When tetragonal MgSnP2 (I-42d) is calculated with DD-RSH-CAM with spin-orbit coupling, the computed band gap is 2.2 eV. When rhombohedral DyAl3 (R-3m) is calculated with r2SCAN meta-GGA, the shear modulus is 59 GPa and the Young's modulus is 141 GPa. When orthorhombic InOF (Fddd) is calculated with derived from DFT (r2SCAN), the band gap of the r2SCAN run from which G0W0 starts is 2.14 eV. When trigonal Mg2O(OH)2 (P-3m1) is calculated with r2SCAN+rVV10, the density is 2.79 g/cm³, the energy above competing phases is 24 meV/atom and the cohesive energy is 4.61 eV/atom. We ran r2SCAN+rVV10 on Li2ZnSiTe4 (I-42m) and found that its volume is 28 Å³ per atom. When orthorhombic Ca3Ga5 (Cmcm) is calculated with r2SCAN meta-GGA, the density is 4.40 g/cm³, the energy above competing phases is -3 meV/atom, the cohesive energy is 3.14 eV/atom and the states at Fermi level is 0.24 per eV per atom. We ran r2SCAN meta-GGA on triclinic ScTi9N9 (P-1) and found that its density is 5.19 g/cm³, its energy above competing phases is 18 meV/atom, its cohesive energy is 6.60 eV/atom and its states at Fermi level is 0.40 per eV per atom. We ran the RPA on a reaction (on r2SCAN's orbitals) on layered hexagonal MgMoN2 and found that its energy given off on taking up O2 by the RPA is 6.58 eV per molecule. We ran r2SCAN meta-GGA on double perovskite Sr2LuNbO6 and found that its volume is 14 Å³ per atom. When cubic LiHoPd6O8 (Pm-3) is calculated with r2SCAN+rVV10, the density is 8.35 g/cm³ and the energy above competing phases is 13 meV/atom. When LiCu2O2 (Pnma) is calculated with r2SCAN meta-GGA, the volume is 10 Å³ per atom. When tetragonal ordered Sr0.5Ca0.5F2 (I41/amd) is calculated with HSE06 hybrid DFT, the computed band gap is 9.2 eV. We ran r2SCAN meta-GGA on the tetragonal Ba2TeF2(103) surface (I4/mmm) and found that its ionization energy is 3.4 eV. We ran r2SCAN meta-GGA on tetragonal Pd8PbH4 (I4/mmm) and found that its density is 11.64 g/cm³, its energy above competing phases is 8 meV/atom, its cohesive energy is 3.62 eV/atom and its states at Fermi level is 0.39 per eV per atom. We ran diffusion Monte Carlo on cohesion (with LDA's fixed nodes, against r2SCAN) on rhombohedral Na8As2Te (R-3m) and found that its correction by diffusion Monte Carlo to the cohesive energy is 0.04 eV per atom. We ran r2SCAN+U on monoclinic GdMo2SbO9 (C2/c) and found that its bulk modulus is 50 GPa. We ran r2SCAN meta-GGA on antiperovskite Co3CuN and found that its bulk modulus is 214 GPa. We ran r2SCAN meta-GGA on rock-salt GeSe (Fm-3m) and found that its formation energy is -0.1 eV per atom. In the lab, GeSe (Pnma) shows a formation enthalpy of -50.3 kJ/mol (298.15 K). When triclinic C13H9N5Cl2 (P-1) is calculated with G0W0@r2SCAN, the computed excess of the least direct gap over the band gap by G0W0, before the exciton is 0.09 eV. We ran r2SCAN+DMFT at 600 K with a fixed double counting, paramagnetic on tetragonal Fe5SiB2 (I4/mcm) (double counting: fixed, bands: r2scan, kelvin: 600) and found that its paramagnet's gap by DMFT is 0.0 eV, its paramagnet's largest lasting local moment along one axis by DMFT is 0.78 μB and its largest instantaneous local moment along one axis by DMFT is 1.88 μB. Experiment gives Fe5SiB2 (I4/mcm) a band gap of 0 eV (metallic, no gap). When cristobalite-like BPO4 is calculated with first-order quasi-harmonic phonons in HSE06 (with r2SCAN's k-mesh correction), the volume at 300 K with vibrations by HSE06 is 10.86 Å³ per atom and the share of the positive part of the expansion at 300 K that modes with a negative Grüneisen parameter cancel, by HSE06 is 0.00 %. In the lab, it shows a volume of 10.38 Å³/atom (diffraction). When MnSb2O6 (P321) is calculated with PBEsol+DMFT at 600 K, paramagnetic, the largest instantaneous local moment along one axis by DMFT is 4.87 μB, the paramagnet's largest lasting local moment along one axis by DMFT is 4.86 μB and the gap of the paramagnet by DMFT is 2.03 eV. In experiments on MnSb2O6 (P321), the band gap is 1.78 eV (nanostructure, photoacoustic spectroscopy). When the tetragonal Fe2MnAl(001) surface (I4/mmm) is calculated with r2SCAN meta-GGA, the surface energy is 2.3 J/m². We ran diffusion Monte Carlo on cohesion (with LDA's fixed nodes) on åkermanite (Ca2MgSi2O7) and found that its cohesive energy by diffusion Monte Carlo is 6.13 eV per atom. When the (110) surface of chalcopyrite CuGaTe2 (I-42d) is calculated with r2SCAN+rVV10, the ionization energy is 4.9 eV. When the orthorhombic NaTa3N5(010) surface (Cmcm) is calculated with r2SCAN meta-GGA, the work function is 2.0 eV. We ran r2SCAN meta-GGA on monoclinic CuAlTeS (Cc) and found that its density is 4.62 g/cm³, its energy above competing phases is 45 meV/atom and its cohesive energy is 3.83 eV/atom. When rhombohedral Li2TiWO6 (R3) (treated as non-magnetic) is calculated with r2SCAN+U, the volume is 10 Å³ per atom. We ran G0W0 with spin-orbit coupling on tetragonal MgInAlTe4 (I-4) and found that its computed band gap is 2.4 eV. When β-YF3 is calculated with a photovoltaic cell's simulation (drift-diffusion, with HSE06's gap and AMSET on r2SCAN's bands), the cell efficiency under the laser at 638 nm is 0.00 %. We ran r2SCAN meta-GGA on Fe6CoSi (R-3m) and found that its formation energy is -0.2 eV per atom. When tetragonal HfZn3Ga3 (P4/mmm) is calculated with r2SCAN meta-GGA, the bulk modulus is 93 GPa.